With PBEsol, we obtain for KSe₂Y (R3̄m, no. 166) a hole mass (harmonic mean over directions) of 0.416 m_e, a shear modulus (Hill average) of 25.05 GPa, a Young's modulus (Hill average) of 62.01 GPa, an elastic constant C11 of 79.80 GPa and an elastic constant C12 of 21.38 GPa.
Measurements on TaC (NaCl type, Fm-3m) find a Debye temperature of 572 K (from elastic constants). With PBEsol, we obtain for WC-type TaC (P-6m2) an elastic Debye temperature of 476.7 K.
With r2SCAN, we obtain for NaN3 (R-3m) (+2% uniaxial strain along [0001]) a hole mass (harmonic mean over directions) of 2.151 m_e, an energy relative to the unstrained cell of 1.696 meV/atom and a uniaxial stress, positive in tension of 1.849 GPa.
With PET-OMAD-S (machine-learned potential), we obtain for PtSiTi (F4̄3m, no. 216) a shear modulus (Hill average) of 68.31 GPa, a Young's modulus (Hill average) of 181.8 GPa, an elastic constant C11 of 242.9 GPa, an elastic constant C12 of 147.4 GPa, an elastic constant C44 of 86.79 GPa and a Poisson's ratio (Hill average) of 0.331.
Experiment gives unstrained CaS (Fm-3m) a smallest direct gap of 5.3 eV. With PBEsol+D3, we obtain for rock salt CaS (Fm3̄m, no. 225) (-1% uniaxial strain along [001]) a calculated smallest direct gap of 3.091 eV.
Calculations on BaCd (R3̄m, no. 166) with PET-OMAD-S (machine-learned potential) yield a bulk modulus of 23 GPa.
With PBEsol, we obtain for Ba3Al3SiGe2H3 (R3) a static dielectric constant of 20.2.
In experiments on ClKO3 (monoclinic, P21/m), the density is 2.32 g/cm³. Calculations on ClKO₃ phase II with r2SCAN yield a lattice constant a of 5.747 Å, a density of 2.558 g/cm³, a mean distance to the nearest neighbour of 1.769 Å and a mean distance from Cl to its 3 nearest neighbours of 1.495 Å.
With MACE-MPA-0 (machine-learned potential), we obtain for MoTi (Pm3̄m, no. 221) a formation energy of -0.04 eV/atom.
With PBEsol, we obtain for rhombohedral Al₄C₃ (R3̄m, no. 166) (-0.8% biaxial strain in the (0001) plane) an energy relative to the unstrained cell of 2.038 meV/atom and a mean in-plane stress, positive in tension of -3.617 GPa.
Measurements on AgBr (phase not stated) find a smallest direct gap of 4.44 eV (4.2 K, exciton peak plus binding energy, optical absorption). Calculations on AgBr (F-43m) with r2SCAN yield a calculated smallest direct gap of 1.490 eV.
Experiment gives LiNZn (F-43m) a volume of 9.67 Å³/atom (diffraction). With PET-OMAD-S+D3(BJ) (machine-learned potential), we obtain for LiNZn (F4̄3m, no. 216) a volume of 9.2 Å³/atom.
With PBEsol, we obtain for Bi₂O₂S (P3̄m1, no. 164) a calculated smallest direct gap of 1.987 eV.
When Sc (P63/mmc) is measured, the volume is 24.81 Å³/atom (diffraction). Calculations on alpha-Sc with PBEsol yield a volume of 23.6 Å³/atom.
Calculations on α-ThSi2-type LaSi2 (I41/amd) with PET-OMAD-S (machine-learned potential) yield a lowest optical phonon at the zone centre (negative if imaginary) of -98.11 cm⁻¹.
With WC, we obtain for AuGeLu (P6₃mc, no. 186) (remark: doubtful) a density of states within about 0.2 eV of the Fermi level of 0.133 states/eV per atom.
Calculations on C₂MoTiV (R3m, no. 160) with PBEsol yield a resistivity times mean free path, ρλ (in the basal plane) of 13.90 10⁻¹⁶ Ω m², a resistivity times mean free path, ρλ (along c) of 13.00 10⁻¹⁶ Ω m², a Poisson's ratio (Hill average) of 0.260, a longitudinal speed of sound in a polycrystal of 8.091 km/s, a transverse speed of sound in a polycrystal of 4.610 km/s and an elastic Debye temperature of 688.2 K.
Calculations on AgAl₂Cu (P4/mmm, no. 123) with EAM (force field) (remark: doubtful: it relaxed to a cell whose proportions differ from the given one's by over 8%) yield an elastic constant C44 of 51.38 GPa, a Poisson's ratio (Hill average) of 0.351, a longitudinal speed of sound in a polycrystal of 5.414 km/s, a transverse speed of sound in a polycrystal of 2.592 km/s and an elastic Debye temperature of 346.6 K.
Calculations on LiNO3 (R-3c) (+2.4% biaxial strain in the (0001) plane, other dimensions held) with PBE+D4 yield an energy relative to the unstrained cell of 4.096 meV/atom and a mean in-plane stress, positive in tension of 2.593 GPa.
In experiments on ClO4Tl (F-43m), the volume is 18.36 Å³/atom (diffraction). With MACE-MPA-0 (machine-learned potential), we obtain for ClO₄Tl (F4̄3m, no. 216) a volume of 19.2 Å³/atom.
With PBEsol, we obtain for AlN₂Sc (P3m1, no. 156) (+0.8% biaxial strain in the (0001) plane) a shear modulus (Hill average) of 58.94 GPa, a Young's modulus (Hill average) of 156.8 GPa, an elastic constant C11 of 267.2 GPa, an elastic constant C12 of 126.6 GPa and an elastic constant C13 of 132.8 GPa.
In experiments on B2Lu (P6/mmm), a = 3.246, c = 3.704 Å (hexagonal) and the density is 9.656 g/cm³ (X-ray density). With PBEsol, we obtain for AlB2-type B₂Lu (P6/mmm, no. 191) a lattice constant a of 3.216 Å, a lattice constant c of 3.657 Å, a density of 9.967 g/cm³, a mean distance to the nearest neighbour of 2.106 Å and a mean distance from Lu to its 12 nearest neighbours of 2.606 Å.
Measurements on TaV2 (Fd-3m) find a bulk modulus of 194 GPa (resonant ultrasound spectroscopy). Calculations on C15 TaV₂ with PET-MAD-S 1.6 (machine-learned potential) yield a bulk modulus of 171 GPa.
Calculations on α-Hf (+1.5% shear strain between [0001] and [11-20]) with PBEsol (remark: doubtful) yield a mean Fermi velocity of 3.544 10⁵ m/s.